{"compound": "YSi5", "space_group": "P-3m1", "method": "r2SCAN meta-GGA", "mean atomic volume [Å³ per atom]": 20.1}
{"compound": "BaNi2SiO6", "space_group": "P-1", "method": "r²SCAN+U", "mean atomic volume [Å³ per atom]": 13.0}
{"compound": "LaCmAu2", "space_group": "Pmn2_1", "method": "r2SCAN meta-GGA", "mean atomic volume [Å³ per atom]": 26.3}
{"compound": "YZrO2N", "space_group": "C2/m", "method": "r2SCAN meta-GGA", "mean atomic volume [Å³ per atom]": 12.9}
{"compound": "BiSnGeO5", "space_group": "P1", "method": "r²SCAN+rVV10", "mean atomic volume [Å³ per atom]": 12.5}
{"compound": "Mn6AlSi", "space_group": "P4/mmm", "method": "r2SCAN meta-GGA", "mean atomic volume [Å³ per atom]": 12.7}
{"compound": "SrV2O5", "space_group": "P212121", "method": "r²SCAN+U", "mean atomic volume [Å³ per atom]": 12.9}
{"compound": "RuPoBr6", "space_group": "R-3", "method": "r²SCAN+rVV10", "mean atomic volume [Å³ per atom]": 27.6}
{"compound": "CsSrBi", "space_group": "Pnma", "method": "r²SCAN+rVV10", "mean atomic volume [Å³ per atom]": 45.3}
{"compound": "CuCoAsO5", "space_group": "P-1", "method": "r²SCAN+U+rVV10", "mean atomic volume [Å³ per atom]": 9.8}
{"compound": "Al2SiO5", "space_group": "C2/m", "method": "r2SCAN meta-GGA", "mean atomic volume [Å³ per atom]": 8.9, "experiment": "Al2SiO5 (P-1): volume = 9.13 Å³/atom (diffraction)"}
{"compound": "Hg2Zn3Te5", "space_group": "C2", "method": "r²SCAN+rVV10", "mean atomic volume [Å³ per atom]": 30.5}
{"compound": "CaCrSb", "space_group": "P4/nmm", "method": "r²SCANh", "mean atomic volume [Å³ per atom]": 25.0}
{"compound": "BaNi2Ge", "space_group": "Pmmn", "method": "r2SCAN meta-GGA", "mean atomic volume [Å³ per atom]": 20.5}
{"compound": "NaFeSiBO6", "space_group": "P21", "method": "r2SCAN meta-GGA", "mean atomic volume [Å³ per atom]": 9.6}
{"compound": "Cu2Ge2Te3", "space_group": "P1", "method": "r²SCAN+rVV10", "mean atomic volume [Å³ per atom]": 25.9}